GeSnO₃ (space group Pm3̄m) / DFT-PBEsol / atomic volume: 12.9 Å³/atom
KNa₂LiO₂ (space group I4mm) / PBEsol+D4 / atomic volume: 16.1 Å³/atom
MgCuP (space group Pnma), -1% biaxial strain in the (100) plane / SevenNet-l3i5 (machine-learned potential) / atomic volume: 14.8 Å³/atom
PdNiSi₂ (space group Pmc2₁), +2% uniaxial strain along [001] / DFT-PBEsol / atomic volume: 13.2 Å³/atom
half-Heusler TiPtSn (space group F-43m), -1.5% biaxial strain in the (001) plane / DFT-PBE / atomic volume: 19.8 Å³/atom; vs experiment: unstrained TiPtSn (F-43m): volume = 19.48 Å³/atom (diffraction)
RuCoNi₂ (space group Cc), -1.2% uniaxial strain along [100] / SevenNet-l3i5 (machine-learned potential) / atomic volume: 11.5 Å³/atom
CoFe₂Ni (space group P4/mmm) / MACE-MPA-0 (machine-learned potential) / atomic volume: 11.5 Å³/atom
Al3P2As (space group P3m1), +1.5% uniaxial strain along [1-100] / DFT-PBE / atomic volume: 21.9 Å³/atom
rock-salt LiBr (space group Fm3̄m) / PBE+D3(BJ) / atomic volume: 19.5 Å³/atom; vs experiment: volume = 20.81 Å³/atom (diffraction)
CdZnS₂ (space group P4̄m2), -0.5% biaxial strain in the (110) plane / RPBE / atomic volume: 24.1 Å³/atom
TiTaWCo₉ (space group P3m1), -2.4% uniaxial strain along [0001] / DFT-r2SCAN / atomic volume: 11.2 Å³/atom
SiGe (space group Pmna) / DFT-r2SCAN / atomic volume: 21.4 Å³/atom
Sn₅Pb₄Si (space group R3m) / SevenNet-l3i5 (machine-learned potential) (remark: doubtful: it relaxed to a cell whose proportions differ from the given one's by over 8%) / atomic volume: 36.7 Å³/atom
Sc₂InAlO₆ (space group R3), R3 order with 46% unlike pairs / SevenNet-l3i5 (machine-learned potential) / atomic volume: 11.3 Å³/atom
Nb (space group Fm3̄m) / ADP (force field) / atomic volume: 17.3 Å³/atom; vs experiment: Nb (Im-3m): volume = 17.98 Å³/atom (diffraction)
La3Mo2N3O4 (space group I-4m2) / DFT-PBEsol / atomic volume: 13.3 Å³/atom